Ga2AlN3 (P3m1) by PBE -> atomic volume 11 Å3/atom
coloradoite (HgTe) by AM05 -> Hill shear modulus 14.50 GPa, VRH-averaged elastic modulus E 38.69 GPa, second-order elastic constant C11 49.80 GPa, second-order elastic constant C12 33.41 GPa, second-order elastic constant C44 21.25 GPa, ν_VRH 0.334 [lab value: shear modulus = 14.6 GPa (290 K, Hill average from single-crystal stiffnesses), Young's modulus = 39.4 GPa (290 K, Hill average from single-crystal stiffnesses), C11 = 53.6 GPa (cubic), C12 = 38.1 GPa (zincblende, 290 K), C44 = 21.2 GPa (300 K), Poisson's ratio = 0.35 (290 K, Hill average from single-crystal stiffnesses)]
Al2PAs (Pm) by GW (G0W0 from PBEsol) -> calculated min. direct gap 1.968 eV
Pb5Si3C4 (Pm, monoclinic) by PET-OMat-S (machine-learned potential) -> formation energy per atom 0.8 eV atom⁻¹
GaTaC2 (P63mc, hexagonal) by PET-OMat-S+D3(BJ) (machine-learned potential) -> second-order elastic constant C44 35.80 GPa, ν_VRH 0.352, longitudinal sound velocity vl (polycrystalline) 5.197 km s⁻¹, S-wave velocity of the polycrystalline material 2.484 km s⁻¹, ΘD (elastic) 349.4 K
Ba2ZnTeO6 (Fm-3m, cubic), under biaxial strain of -1% in the (001) plane by PBEsol -> ρ_calc 6.987 g/cc, nearest-neighbor distance averaged over all atoms 2.143 Å, shortest center-to-vertex distance in the O coordination polyhedron 1.948 Å, longest O bond length in the first coordination shell 2.173 Å, strain perpendicular to the (001) plane 1.276 %
TlGaPAs (R3m, rhombohedral) by r2SCAN+D3(BJ) (remark: doubtful: it includes the strain energy of another functional's geometry) -> formation energy per atom -0.1 eV atom⁻¹
Cd3S2Se (P-3m1, trigonal), under biaxial strain of +1.5% in the (10-10) plane by PET-OMat-S (machine-learned potential) -> atomic volume 22 Å3/atom
ordered Ga0.5Al0.5As0.5Sb0.5 (C2/m, monoclinic) by PET-OMAD-S (machine-learned potential) -> bulk modulus 69 GPa
ordered GeSe0.25Te0.75 (P4/mmm, tetragonal) by r2SCAN (remark: doubtful: the gap is so narrow that the bands may be crossed or inverted) -> calculated electronic band gap 0.1 eV
Ru3Ga4 (C2/m, monoclinic), under biaxial strain of +1% in the (100) plane by PBEsol -> atomic volume 16 Å3/atom
SnZn4S3Se2 (R3m) by HSE06 -> calculated min. direct gap 1.420 eV
beta-PbO2, uniaxial strain ε = -3% along [001] by r2SCAN -> lowest Γ-point phonon frequency excluding acoustic modes (imaginary reported as negative) 35.56 1/cm
LiSbO3 (R-3, rhombohedral), under biaxial strain of -1.5% in the (11-20) plane by PBE -> unit-cell edge length c 14.56 Å, ρ_calc 5.057 g/cc, nearest-neighbor distance averaged over all atoms 2.009 Å, shortest center-to-vertex distance in the O coordination polyhedron 1.995 Å, longest O bond length in the first coordination shell 2.081 Å, strain perpendicular to the (11-20) plane 0.828 % [lab value: unstrained LiSbO3 (R-3): c = 14.57 Å (powder)]
Ge2InBiTe5 (P3m1) by rev-vdW-DF2 -> ρ_calc 6.731 g/cc, nearest-neighbor distance averaged over all atoms 2.950 Å, unit-cell edge length a 4.268 Å, unit-cell edge length c 17.31 Å, average nearest-neighbor distance at the 6-coordinate Bi site 3.161 Å
ordered Al0.5Ga0.5As (P3m1, trigonal) by PBEsol -> ρ_calc 4.488 g/cc, nearest-neighbor distance averaged over all atoms 2.453 Å, unit-cell edge length a 4.000 Å, unit-cell edge length c 6.584 Å, average nearest-neighbor distance at the 4-coordinate As site 2.456 Å
ScGaN2 (P-3m1) by PBEsol -> calculated min. direct gap 0.925 eV
SnHf2O6 (C2, monoclinic) by PBEsol -> ρ_calc 4.545 g/cc, nearest-neighbor distance averaged over all atoms 1.935 Å, unit-cell edge length a 10.41 Å, b 6.074 Å, unit-cell edge length c 6.608 Å, lattice angle β of the conventional cell 91.64 deg
MoSn3S7Te (R3m) by SevenNet-0 (machine-learned potential) -> formation energy per atom -0.4 eV atom⁻¹
MoSSe (P63mc, hexagonal) by GW (G0W0 from PBE) -> calculated min. direct gap 1.981 eV
RuNiGeSi (P21/m) by PBE -> unit-cell edge length a 5.598 Å, b 3.096 Å, unit-cell edge length c 6.355 Å, ρ_calc 7.855 g/cc, nearest-neighbor distance averaged over all atoms 2.388 Å, lattice angle β of the conventional cell 90.87 deg
CsTiBr3 (P63/mmc, hexagonal) by PBE -> DOS within ~0.2 eV of EF 0.760 states/eV per atom, spin polarisation of the electronic states near the Fermi level 82.97 %, largest single-site spin moment (m_max) 1.153 Bohr magnetons
W2MoSi6 (C222, orthorhombic), uniaxial ε_[001] = +1%, ε⊥ = 0 by PBE -> elastic strain energy 1.640 meV per atom, axial stress under uniaxial loading (tensile positive) 3.948 GPa
TiSiC2 (P63mc, hexagonal), under biaxial strain of +1.6% in the (11-20) plane by GW (G0W0 from PBE) -> calculated electronic band gap 1.5 eV